Calculated properties

Calculations on W<sub>4</sub>Nb<sub>7</sub>Mo in I4/mmm with HSE06 hybrid DFT yield a formation enthalpy of 0.0 eV atom⁻¹.
With r2SCAN meta-GGA, we obtain for Cu3P in Pm-3m a volume of 20 Å^3/atom. Experimentally, Cu3P (P63cm) has a volume of 12.61 Å³/atom (diffraction).
Calculations on full-Heusler NbFe2Al in Fm-3m with LAK yield a calculated band gap of 0.9 eV.
Calculations on NaBiSTe in R3m with DFT (PBEsol) yield a lowest zone-center optical phonon frequency (negative if imaginary) of 80.02 cm⁻¹, a ⟨ε<sub>∞</sub>⟩ of 11.44 and a n<sub>∞</sub> (orientational average) of 3.382.
With PET-OMAD-S (machine-learned potential), we obtain for ordered Mg0.25Zn0.75S0.25Te0.25Se0.5 in Pmm2, #25 a bulk elastic modulus of 56 GPa.
With DFT (PBEsol), we obtain for Au5InGe in P4/mmm a volume of 18 Å^3/atom.
With r2SCAN meta-GGA, we obtain for Mo<sub>6</sub>GeSi<sub>2</sub> in P-62m a formation enthalpy of -0.1 eV atom⁻¹.
With HSE06 hybrid DFT, we obtain for Ga4As3Sb in P-4m2 a calculated band gap of 1.0 eV. In the lab, GaAs0.75Sb0.25 (alloy, F-43m) shows a band gap of 1.08 eV (film, 300 K, photoemission).
Calculations on MgCd<sub>2</sub>HgO<sub>4</sub> in R3m with HSE06 hybrid DFT yield a m<sub>e</sub>* of 0.17 m_e.
Calculations on Ga<sub>3</sub>AlP<sub>3</sub>N in Pmm2 with r2SCAN meta-GGA yield a formation enthalpy of -0.5 eV atom⁻¹.
Calculations on cubic cuprous nitride ((001) plane strained biaxially by +0.75%) with HSE06 hybrid DFT (remark: without LO-TO splitting) yield a highest Γ-point phonon frequency of 675 cm⁻¹. When Cu3N (cubic anti-ReO3, Pm-3m) is measured, the highest zone-centre phonon is 629.1 cm⁻¹ (film, FTIR reflectivity and transmissivity).
Calculations on Rh<sub>2</sub>As in Fm-3m with PBEsol+DMFT yield a maximum dynamically screened moment of a d shell in the paramagnetic state of 0.026 μ_B, a maximum instantaneous local moment of a d shell of 1.205 μ_B and a m*/m<sub>band</sub> of 1.122.
Calculations on GaAl<sub>3</sub>P<sub>2</sub>As<sub>2</sub> in Amm2 (at 4 gigapascals) with r2SCAN meta-GGA yield a lattice parameter a of 3.881 Å, a length of lattice vector b of 7.762 Å, a c-axis lattice parameter of 10.97 Å, a ρ of 3.641 g/cc, an avg. NN distance r<sub>NN</sub> of 2.362 Å and a min. Ga–1NN distance of 2.353 Å.
Calculations on CaGeTe2 in Pm with SCAN+rVV10 (remark: doubtful) yield a m<sub>e</sub>* of 0.21 m_e.
With DFT (PBEsol), we obtain for PtAu in R-3m (lattice parameters set to PtPd values) a lowest zone-center optical phonon frequency (negative if imaginary) of 87.44 cm⁻¹.
With DFT (PBEsol), we obtain for indium sulphide in Imm2 (+2% [100] uniaxial strain) (remark: doubtful) a static dielectric constant κ of 13. In the lab, unstrained In2S3 (I41/amd) shows a static permittivity of 13.5.